According to r2SCAN, ordered Sn₀.₇₅Ge₀.₂₅O₂ (No. 47) (remark: doubtful) has a calculated minimum direct energy gap of 1.538 eV.
At the PBEsol level, zirconium nickel tin half-Heusler shows a calculated VBM–CBM gap of 0.50 eV. In the lab, it shows a band gap of 0.5 eV (half-Heusler, single crystal, angle-resolved photoemission spectroscopy).
At the PBEsol level, AgAlPt₂F₁₂ (No. 2) shows a volume per atom of 13.3 A^3/atom.
At the PBE+D3(BJ) level, lithium chloride (No. 186) shows a Voigt–Reuss–Hill shear modulus of 7.87 GPa, a VRH Young's modulus of 21.53 GPa, a stiffness matrix element C11 of 37.28 GPa, a stiffness matrix element C12 of 23.08 GPa and a stiffness matrix element C13 of 21.19 GPa. Experimentally, LiCl (NaCl structure, Fm-3m) has a Young's modulus of 47.97 GPa (polycrystal, 298 K, Voigt-Reuss-Hill average of single-crystal constants, from single-crystal elastic constants). Experimentally, LiCl (rock salt, Fm-3m) has a shear modulus of 19.26 GPa (295 K, Hill average of measured single-crystal constants, ultrasonic pulse).
According to PBE, Ba₂LaSbO₆ (No. 225) has an enthalpy of formation of -2.58 eV atom⁻¹.
At the r2SCAN0 level, LiLa₄AuO₈ (No. 65) shows a calculated VBM–CBM gap of 3.59 eV.
At the GFN1-xTB (tight binding) level, SiSn (Pmma) (-1.5% biaxial strain in the (001) plane) shows a volume per atom of 26.6 A^3/atom.
At the PBE level, SnGeSi (No. 8) (biaxially strained by +1.6% in the (100) plane) shows a longest Sn bond length in the first coordination shell of 2.797 Å and an out-of-plane strain normal to (100) of -1.057 %.
According to PBEsol, AlRuO₃ (No. 221) (remark: not the ground state; doubtful: the run may have ended in a false, metastable or unconverged electronic or spin state) has a DOS near EF (about ±0.2 eV) of 0.911 states/eV per atom and a largest single-site spin moment (m_max) of 0.000 μ_B.
At the PBEsol level, ordered PdIn₀.₅Al₁.₅ (No. 42) shows a cell parameter a of 5.390 Å, a b of 8.887 Å, a lattice parameter c of 8.475 Å, a ρ_calc of 6.685 g/cm^3, an average nearest-neighbor distance of 2.632 Å and a minimum distance from Pd to its nearest neighbors of 2.596 Å.
At the vdW-DF-C09 level, NaLaVO₄ (No. 107) (under +3.6% shear between [001] and [100]) shows a calculated VBM–CBM gap of 0.00 eV.
At the PBE level, Pb₆SeS₅ (No. 12) (+1.5% biaxial strain parallel to (010), zero out-of-plane strain) shows a total energy per atom referenced to zero strain of 4.407 meV atom⁻¹ and an average in-plane stress (tensile positive) of 1.700 GPa.
According to rVV10, alpha-germanium monoselenide (biaxially strained by -1% in the (100) plane) has a volume per atom of 24.7 A^3/atom. Measurements on unstrained GeSe (Pnma) find a volume of 22.91 Å³/atom (diffraction).
At the PBEsol level, LaCu₂ (No. 191) (remark: without LO-TO splitting) shows an ω_max(Γ) of 192 cm⁻¹.
At the PBE level, Mn₃Sn (No. 194) (spin-paired calculation) (remark: doubtful: it includes the strain energy of another functional's geometry) shows a total energy relative to the ferromagnetically initialized calculation of 269.2 meV per Mn atom.
At the PET-OMat-S (machine-learned potential) level, Ti₂CN (No. 166) ([11̄00] axis strained uniaxially by +2.4%) shows a total energy per atom referenced to zero strain of 7.259 meV atom⁻¹ and a tension-positive uniaxial stress of 9.790 GPa.
At the PBE0@PBE level, ordered MoS₁.₅Se₀.₅ (No. 156) shows a calculated minimum direct energy gap of 2.632 eV.
At the LDA level, PbCdSe2 (P3m1) (at 2 GPa) shows a volume per atom of 30.0 A^3/atom.
According to r2SCAN, ordered Hf₀.₂₅Zr₀.₅Ti₀.₂₅O₂ (No. 8) has a cell parameter a of 11.09 Å, a b of 3.960 Å, a lattice parameter c of 7.891 Å, a ρ_calc of 5.494 g/cm^3, an average nearest-neighbor distance of 2.009 Å and a lattice angle β of the conventional cell of 110.5 degrees.
At the MACE-MPA-0 (machine-learned potential) level, CsLiNiF₆ (No. 216) shows a volume per atom of 18.5 A^3/atom.
At the PBEsol level, CrSnF₆ (No. 148) shows a DOS near EF (about ±0.2 eV) of 0.255 states/eV per atom and a spin polarization near EF of -7.27 %.
According to r2SCAN, Pt2SnSi (Pmn21) (-2% biaxial strain in the (001) plane) has a longest Pt bond length in the first coordination shell of 2.992 Å and an out-of-plane strain normal to (001) of 2.019 %.
According to SevenNet-l3i5+D3(BJ) (machine-learned potential), AgNaHI (P4mm) has a volume per atom of 23.5 A^3/atom.
At the vdW-DF-C09 level, monoclinic zirconium oxide shows an enthalpy of formation of -3.76 eV atom⁻¹. Experimentally, it has a formation enthalpy of -1097.5 kJ/mol, or -3.7916 eV/atom (baddeleyite, 298 K).
At the PBE level, CdSiAs2 (I-42d) (on the lattice of ZnSiAs2) shows a hole effective mass mh* harmonically averaged over directions of 0.166 m₀.
According to rev-vdW-DF2, molybdenum dioxide (No. 164) has a volume per atom of 11.6 A^3/atom. When MoO2 (P21/c) is measured, the volume is 10.96 Å³/atom (diffraction).
At the PBE level, ordered In₀.₂₅Al₀.₇₅As (No. 215) (remark: without LO-TO splitting) shows an ω_max(Γ) of 351 cm⁻¹.
At the PBE+U level, GdPtPdAs₂ (No. 129) shows a volume per atom of 19.5 A^3/atom.
At the r2SCAN level, an ultrathin sheet of Cd₂AsBr (in-plane uniaxial ε = +2.4%, ⊥ shortest lattice translation, other dimensions kept constant) (remark: doubtful: the gap is so narrow that the bands may be crossed or inverted) shows a calculated minimum direct energy gap of 0.139 eV.
At the PET-OMat-S (machine-learned potential) level, AgCu₂Al (No. 216) shows an enthalpy of formation of -0.06 eV atom⁻¹.
According to optB88-vdW, bcc molybdenum has a calculated VBM–CBM gap of 0.00 eV. In experiments on it, the band gap is 0 eV (a metal, no gap).
At the Stillinger-Weber (force field) level, Cd2SSe (P3m1) shows a volume per atom of 26.2 A^3/atom.